First-principles data

Crystal & Symmetry & System & Method & Remark & Result & measured \\
\hline
Cs3PtO4 & I4/mmm, No. 139 & (1 0 0) surface plane, t_film = 6.7 Å & r2SCAN & - & electron work function 3.78 eV & - \\
ordered Cd0.375Zn0.625Se & Pmm2, No. 25 & neutral Cd_Zn defect (site 1 of 5), 32-atom host supercell, chemical potentials taken from the elemental phases & PBEsol & - & formation energy 0.24 eV & - \\
FeIrCo4 & Pmmm, No. 47 & (1 1 0) surface plane, t_film = 4.1 Å & HSE06 & not the ground state & electronic density of states near the Fermi level (within about 0.2 eV) 0.289 states/eV per atom; spin polarization near EF -39.74 %; largest on-site spin moment 3.305 Bohr magnetons & - \\
Ti2Rh & I4/mmm, No. 139 & Ru_Rh defect, 1/9 substitution & PET-OMat-S (machine-learned potential) & - & substitution energy E_sub 0.23 eV & - \\
Ru4Co9Cu & P3m1, No. 156 & Au_Ru defect (site 4 of 4), 25% Au-doped & PBEsol & - & electronic density of states near the Fermi level (within about 0.4 eV) 1.119 states/eV per atom; spin polarization near EF -26.69 %; M_tot per cell 12.05 Bohr magnetons; largest on-site spin moment 1.741 Bohr magnetons & - \\
NbMoSn2S8 & Pmm2 & Ga substituting for Sn (site 2 of 2), 1 in 4 & HSE06 & doubtful: it includes the strain energy of another functional's geometry & substitution energy E_sub 0.42 eV & - \\
ZnMoF6 & R-3, No. 148 & (11-20) surface plane, t_film = 5.2 Å & r2SCAN & - & electron affinity (EA) 4.56 eV & - \\
caesium peroxide & Cmce, No. 64 & - & PET-OMAD-S (machine-learned potential) & - & mean atomic volume 25.0 Å³ per atom & CsO (Immm): volume = 26.11 Å³/atom (diffraction) \\
Zr2PdAl3 & P63/mmc & - & PET-OMat-S (machine-learned potential) & - & min. optical phonon freq. at Γ (imag. as negative) 99.61 1/cm & - \\
Co4InS8 & F-43m, No. 216 & (0 0 1) surface plane, t_film = 14.4 Å & r2SCAN & doubtful: it includes the strain energy of another functional's geometry & surface energy γ 0.30 J/m2 & - \\
LaFI2 & - & Ba substituting for La in a sheet, 1 in 9 & optB88-vdW & - & substitution energy E_sub 1.58 eV & - \\
scheelite hafnium germanate & - & Cr_Ge defect, 1/4 substitution & HSE06 & - & calculated widest band gap in the vicinity of the Fermi level 3.643 eV; calculated electronic gap between occupied and empty levels 3.643 eV; M_tot per cell 2 Bohr magnetons; largest on-site spin moment 1.678 Bohr magnetons & - \\
Y3Sn7 & Cmmm & - & LDA & doubtful: it includes the strain energy of another functional's geometry & E_form -0.59 eV per atom & - \\
disilicon carbide & I-4m2, No. 119 & (1 0 0) surface plane, t_film = 8.1 Å & MACE-MPA-0 (machine-learned potential) & - & surface energy γ 1.69 J/m2 & - \\
CaY3Zr2N6 & C2/m & (100) surface, 7.1 Å film & PBEsol & - & electron work function 2.53 eV & - \\
TiRhP & P31m & As substituting for P (next to 6 Rh and 3 Ti), 1 in 9 & LDA & - & electronic density of states near the Fermi level (within about 0.4 eV) 0.679 states/eV per atom & - \\
Sn2NiF6 & P-3, No. 147 & freestanding sheet, 1L nanosheet & PBEsol+SOC & - & magnetic moment per atom 0.22 μ_B/atom & - \\
ZnMoN2 & P63/mmc, No. 194 & (11-20) surface plane, t_film = 5.8 Å & LDA & doubtful: it includes the strain energy of another functional's geometry & surface energy γ 2.92 J/m2 & - \\
Rb4PtAs2 & R-3m, No. 166 & (11-20) surface plane, t_film = 14.5 Å & AM05 & - & electronic density of states near the Fermi level (within about 0.2 eV) 0.961 states/eV per atom & - \\
In4GaTe4Se & Imm2, No. 44 & (1 0 0) surface plane, t_film = 8.5 Å & PBEsol & - & average nearest-neighbor distance ⟨dNN⟩ 2.845 Å; slab thickness d between the centres of the outermost atoms 7.384 Å; closest atom–atom distance 2.589 Å & - \\
ZrTi3V8N4 & I4mm & - & r2SCAN & - & E_form -0.99 eV per atom & - \\
ScTaGa & P4/nmm, No. 129 & - & PBEsol & - & electronic density of states near the Fermi level (within about 0.2 eV) 0.592 states/eV per atom & - \\
LaRhNiSi2 & P4/nmm & - & WC & - & electronic density of states near the Fermi level (within about 0.2 eV) 0.413 states/eV per atom & - \\
FrKCl2 & R-3m, No. 166 & (11-20) surface plane, t_film = 4.7 Å & r2SCAN+D3(BJ) & - & surface energy γ 0.24 J/m2 & - \\
Hg2Zn5Te7 & R3m, No. 160 & neutral Te_i defect, 42-atom host supercell, chemical potentials taken from the elemental phases & PET-MAD-S 1.6 (machine-learned potential) & - & formation energy 2.09 eV & - \\
RhPt3 & Fmmm, No. 69 & - & HSE06 & - & calculated bandgap energy 0.00 eV & - \\
KCdBiCl6 & P312 & neutral Cl vacancy, 27-atom cell & DD-r2SCANH & doubtful & calculated widest band gap in the vicinity of the Fermi level 3.690 eV & - \\
Rh4NiZnIn2 & P4/mmm & neutral In-on-Zn antisite, 32-atom cell, from the pure elements & MACE-MPA-0 (machine-learned potential) & - & formation energy 0.10 eV & - \\
Au4In3Sn3Sb2 & Cm, No. 8 & neutral Sn_Au defect (next to 5 In and 3 Sb), 36-atom host supercell, chemical potentials taken from the elemental phases & r2SCAN & - & formation energy 1.25 eV & - \\
Ni4SnGeS8 & F-43m & - & r2SCAN & - & electronic density of states near the Fermi level (within about 0.4 eV) 0.723 states/eV per atom; alloy formation enthalpy from the Fd-3m parent compounds Ni2GeS4 and Ni2SnS4 6.362 meV/atom & - \\
WMoS2Se2 & P-6m2, No. 187 & neutral Mo_W defect (next to 6 S), 36-atom supercell & optB88-vdW & - & calculated widest band gap in the vicinity of the Fermi level 0.229 eV; calculated electronic gap between occupied and empty levels 0.229 eV & WMoS2Se2 (alloy, P63/mmc): optical gap = 1.74 eV (nanostructure, UV-Vis absorbance) \\
CsScCdCl6 & P312 & (11-20) surface, 6.7 Å film & HSE06 & - & electron affinity (EA) 3.21 eV & - \\